Computed values

VBrCl (P3m1)
functional: LDA
remark: not the ground state
lowest optical phonon at the zone centre (negative if imaginary): 168.0 cm⁻¹

VRh3 (Pm-3m), +1.5% strain along the [111] axis, no transverse cell relaxation
functional: MACE-MPA-0 (machine-learned potential)
lowest optical phonon at the zone centre (negative if imaginary): 98.25 cm⁻¹

VCu3 (Pm-3m)
functional: OFR2
volume: 12.4 Å³ per atom

Ti4RhCu3 (P4mm)
functional: PBEsol+DMFT
largest lasting moment of a d shell in the paramagnet: 0.142 μB
largest instantaneous moment of a d shell: 1.669 μB
mass enhancement of the quasiparticles: 1.144

ordered In0.25Ga0.5Al0.25As (P3m1)
functional: PBE0
calculated smallest direct gap: 1.737 eV

B2 TiRu
functional: r2SCAN
remark: without LO-TO splitting
top optical phonon: 228 cm⁻¹

Nb6IrSn (Pm-3)
functional: HSE06
energy of formation: -0.35 eV per atom

2H-SnS2 (P-3m1), -3% uniaxial strain along [1-100]
functional: r2SCAN+D3(BJ)
mean transverse strain: 0.810 %

Sc3InS6 (R3)
functional: r2SCAN+rVV10+SOC
energy of formation: -1.89 eV per atom

Li2Mg2TlGaO6 (C2)
functional: PBEsol
calculated band gap: 1.69 eV

ZrTiLiIn (P4mm)
functional: MACE-MPA-0 (machine-learned potential)
lowest optical phonon at the zone centre (negative if imaginary): 111.8 cm⁻¹

ZrO2 (P42/nmc)
functional: HSE06
calculated band gap: 5.74 eV
experiment: band gap = 5.8 eV (tetragonal)

AuInSe2 (C2)
functional: PBEsol
volume: 25.5 Å³ per atom

Zr2AgAl3 (R-3m)
functional: r2SCAN
resistivity at 300 K: 41.3 μΩ cm

Rb2SeCl6 (Fm-3m)
functional: TM
volume: 26.8 Å³ per atom
experiment: volume = 27.59 Å³/atom (diffraction)

α-oxygen (O), at 1.5 GPa
functional: PBEsol+D3(BJ)
volume: 14.6 Å³ per atom

NiB4 (R-3m)
functional: r2SCAN
density of states within about 0.2 eV of the Fermi level: 0.159 states/eV per atom

Sr2Sc2O5 (C2/m)
functional: PBEsol
calculated smallest direct gap: 3.813 eV

ordered Mg0.4Hg0.2Zn0.4Te (R3m), applied [0001]–[11-20] shear of +6.75%
functional: PET-OMAD-S (machine-learned potential)
remark: without LO-TO splitting
top optical phonon: 275 cm⁻¹

CaLaPdZn2 (Imm2)
functional: HSEsol
calculated band gap: 0.00 eV

AlBN2 (Pm), +1.2% biaxial strain in the (100) plane
functional: r2SCAN+rVV10
remark: without LO-TO splitting
top optical phonon: 1425 cm⁻¹

PuCl3 (P6_3/m), ε_biax = +4.5% in the (0001) plane, all other strains zero
functional: BLYP+U
net moment: 1.25 μB per atom

omega-phase Nb, -1.5% axial strain in the [1-100] direction
functional: r2SCAN+rVV10
density of states within about 0.2 eV of the Fermi level: 0.958 states/eV per atom
mean Fermi velocity: 4.600 10⁵ m/s
energy relative to the unstrained cell: 2.758 meV/atom
uniaxial stress, positive in tension: -2.968 GPa

Ni3Se4O2 (R3)
functional: HSE06
remark: doubtful: it includes the strain energy of another functional's geometry
energy of mixing from NiO2 and NiSe2 in the P-3m1 structure: 110.1 meV/atom

In5SnSb3Te (P1)
functional: optB86b-vdW
remark: doubtful: it includes the strain energy of another functional's geometry
energy of formation: -0.07 eV per atom

ordered Zr0.75Ti0.25VGe (I4mm)
functional: PBEsol
bulk modulus: 161 GPa

Sc2S3 (R-3c)
functional: SCAN+rVV10
calculated smallest direct gap: 2.095 eV
experiment: Sc2S3 (Fddd): band gap = 2.78 eV

Ca2Ru (Fm-3m)
functional: mBEEF
volume: 28.0 Å³ per atom

Ta2WSi2 (P4/mbm)
functional: PBEsol
energy of formation: -0.48 eV per atom

L12 ZrAl3
functional: r2SCAN
volume: 17.0 Å³ per atom
experiment: ZrAl3 (I4/mmm): volume = 17.34 Å³/atom (diffraction)

ordered Mg0.25Hg0.75S0.75Te0.25 (Pmn2_1)
functional: HSE06
remark: without LO-TO splitting
top optical phonon: 334 cm⁻¹

NbSn2PtTe8 (P2/m)
functional: LDA
remark: doubtful: it relaxed to a cell whose proportions differ from the given one's by over 8%
volume: 28.0 Å³ per atom